Simulation summary

MACE-MPA-0 (machine-learned potential) run on Ca2GeO4 in P63mc (remark: without LO-TO splitting) finished: highest zone-center phonon = 913 cm⁻¹
PET-OMAD-S (machine-learned potential) run on hcp hafnium metal in P63/mmc, +1.5% biaxial strain in the (10-10) plane (remark: without LO-TO splitting) finished: highest zone-center phonon = 103 cm⁻¹
PBEsol+D3(BJ)-ATM run on zincblende beryllium monosulfide in F-43m, -2% uniaxial strain along [001] (remark: without LO-TO splitting) finished: highest zone-center phonon = 602 cm⁻¹
SCAN run on gallium monoarsenide, +3% biaxial strain in the (001) plane (remark: without LO-TO splitting) finished: highest zone-center phonon = 268 cm⁻¹; vs measured: unstrained GaAs (F-43m): highest zone-centre phonon 269 cm⁻¹ (far-infrared ellipsometry)
PBE+D3(BJ) run on ZrGeTe in P4/nmm, +2.4% uniaxial strain along [001] (remark: without LO-TO splitting) finished: highest zone-center phonon = 238 cm⁻¹
PET-OMAD-S (machine-learned potential) run on D022 titanium trialuminide in I4/mmm (remark: without LO-TO splitting) finished: highest zone-center phonon = 334 cm⁻¹
MACE-MPA-0 (machine-learned potential) run on Mg2TiHfO6 in R3 (remark: without LO-TO splitting) finished: highest zone-center phonon = 669 cm⁻¹
PET-OMat-S (machine-learned potential) run on hexagonal tungsten monocarbide, -1% biaxial strain in the (0001) plane (remark: without LO-TO splitting) finished: highest zone-center phonon = 624 cm⁻¹
SevenNet-0 (machine-learned potential) run on SiGe in P1, at 10 GPa (remark: doubtful; without LO-TO splitting) finished: highest zone-center phonon = 426 cm⁻¹; vs measured: Si0.5Ge0.5 (diamond-type random alloy, Fd-3m): highest zone-centre phonon 490 cm⁻¹ (film, 300 K, Raman scattering)
DFT (LDA) run on β-Zr2N2S, +3% uniaxial strain along [1-100] (remark: without LO-TO splitting) finished: highest zone-center phonon = 648 cm⁻¹
DFT-PBEsol run on indium monoarsenide, -3% biaxial strain in the (001) plane, other dimensions held (remark: doubtful: the smearing may have much effect on the result; without LO-TO splitting) finished: highest zone-center phonon = 227 cm⁻¹; vs measured: unstrained InAs (zincblende, F-43m): highest zone-centre phonon 217.4 cm⁻¹ (300 K, polarized micro-Raman)
PET-OMAD-S (machine-learned potential) run on L12 NbCo3 in Pm-3m, -1% biaxial strain in the (001) plane (remark: without LO-TO splitting) finished: highest zone-center phonon = 264 cm⁻¹
GFN1-xTB (tight binding) run on beta-tin elemental silicon in I41/amd, +2% biaxial strain in the (001) plane (remark: without LO-TO splitting) finished: highest zone-center phonon = 264 cm⁻¹; vs measured: unstrained Si (diamond cubic, Fd-3m): highest zone-centre phonon 520 cm⁻¹ (single crystal, micro-Raman)
DFT-PBEsol run on Cs3BrI2 in P4/mmm, +1.5% biaxial strain in the (001) plane, other dimensions held (remark: without LO-TO splitting) finished: highest zone-center phonon = 84 cm⁻¹
SevenNet-l3i5 (machine-learned potential) run on Ni2GeSi in Pmc21 (remark: without LO-TO splitting) finished: highest zone-center phonon = 347 cm⁻¹
DFT-PBEsol run on zincblende hafnium(IV) carbide in F-43m, +2.4% uniaxial strain along [111], other dimensions held (remark: without LO-TO splitting) finished: highest zone-center phonon = 546 cm⁻¹